Task: estimate the hybrid DFT (HSE06) result for tetragonal cadmium zinc selenide CdZn₄Se₅ in I4̄.
Answer: theoretical least direct gap 2.23 eV
As measured, Cd0.2Zn0.8Se (alloy, zincblende, F-43m) has a band gap of 2.37 eV (film, 300 K, spectroscopic ellipsometry).

Task: estimate the hybrid DFT (HSE06) result for Ba3CdTa2O9 in P-3m1.
Answer: theoretical band gap 5.12 eV

Q: What does r2SCAN, for its lowest face give for Zn2Ge3O8 in P4332?
A: The surface energy is 1.16 J/m² and the ionisation energy of the face is 6.84 eV.

Task: estimate the DFT (r2SCAN) result for scheelite SrWO4 in I41/a.
Answer: elongation of the equilibrium shape 1, flatness of the equilibrium shape 1.18, share of the equilibrium shape on its main form of face 38 %, mean surface energy of the equilibrium shape 0.63 J/m², formation energy of a 5 nm particle -2.816 eV per atom and sphericity of the equilibrium shape 0.94

Q: What does DFT (r2SCAN) give for orthorhombic lanthanum magnesium manganese oxide LaMg₃Mn₂O₈ in Amm2?
A: The formation energy is -2.46 eV per atom.

Q: What does r2SCANh give for triclinic bismuth scandium iridium oxide Bi₈ScIr₇O₃₂ in P1?
A: The volume is 12.7 Å³ per atom.

Q: What does DFT (r2SCAN) give for HfOS in P213?
A: The density is 8.21 g/cm³, the energy above competing phases is -4 meV/atom and the cohesive energy is 6.86 eV/atom.

Q: What does DD-r2SCANH with spin-orbit coupling give for tetragonal barium indium oxide Ba₃In₂O₆ in I4/mmm?
A: The theoretical band gap is 2.96 eV.
Experiment gives it a band gap of 2.8 eV (tetragonal, powder).

Q: What does DFT (r2SCAN) give for M6C-type Fe₃W₃C?
A: The volume is 12.5 Å³ per atom.

Task: estimate the DFT (r2SCAN) result for a (101̄0)-oriented hexagonal indium titanium nitride InTi₄N₃ surface in P6₃/mmc (remark: on (10−10), with the saddle 0.03 eV below the gas).
Answer: barrier to splitting gaseous NH3 in r2SCAN 0.00 eV

Q: What does DFT (r2SCAN) give for pyrochlore bismuth zirconate?
A: The theoretical band gap is 3.31 eV.
As measured, Bi2Zr2O7 (defect fluorite, Fm-3m) has a band gap of 2.27 eV (powder, UV-Vis-NIR diffuse reflectance).

Task: estimate the DFT (r2SCAN) result for ScMnGe2 in Pbam.
Answer: density 6.10 g/cm³, energy above competing phases -25 meV/atom, cohesive energy 4.31 eV/atom and states at Fermi level 0.37 per eV per atom

Task: estimate the DFT (r2SCAN) result for Mo26Ge in Im-3m (no spin).
Answer: formation energy 0.00 eV per atom

Q: What does r2SCAN+rVV10 give for rhombohedral CuGeAsS in R3m?
A: The elongation of the equilibrium shape is 1, the flatness of the equilibrium shape is 1.432, the share of the equilibrium shape on its main form of face is 35 %, the mean surface energy of the equilibrium shape is 0.69 J/m², the formation energy of a 5 nm particle is -0.148 eV per atom and the sphericity of the equilibrium shape is 0.90.

Task: estimate the DFT (r2SCAN) result for a (310)-oriented monoclinic manganese silicide Mn₅Si surface in C2/m.
Answer: work function 4.46 eV

Q: What does r2SCAN+rVV10 give for cubic actinium aluminum oxide AcAlO₃ in Pm3̄m?
A: The volume is 11.4 Å³ per atom.

Q: What does DFT (r2SCAN) give for trigonal barium aluminum titanium oxide BaAl₂Ti₂O₈ in P3̄?
A: The bulk modulus is 77 GPa.

Task: estimate the r2SCAN+rVV10 result for a (100)-oriented cubic Ti₃CBi surface in Pm3̄m.
Answer: surface energy 1.39 J/m²

Q: What does DFT (r2SCAN) give for Pb3Nb4O13 in R3m?
A: The formation energy is -2.48 eV per atom.

Task: estimate the hybrid DFT (HSE06) result for tetragonal copper mercury gallium selenide CuHg₂GaSe₄ in I4̄.
Answer: theoretical least direct gap 0.49 eV and theoretical band gap with spin-orbit coupling 0.39 eV

Task: estimate the hybrid DFT (HSE06) result for Na3AlTe3 in P21/c.
Answer: theoretical least direct gap 2.99 eV and theoretical band gap with spin-orbit coupling 2.76 eV

Task: estimate the DFT (r2SCAN) result for chlorine in an interstitial position (Clᵢ) in monoclinic intermetallic Fe₅Al in C2/m.
Answer: binding energy of one added Cl atom -3.73 eV, volume that one added Cl atom takes up 21.8 Å³ and change of the cell's net moment with one Cl atom added 1.01 μB

Q: What does rev-vdW-DF2 give for Sr2N in R-3m?
A: The net magnetic moment is 0.00 μB per atom.

Q: What does DFT (r2SCAN) give for a (100)-oriented monoclinic lithium palladium silicide LiPd₃Si₂ surface in P2₁/m?
A: The work function is 3.47 eV.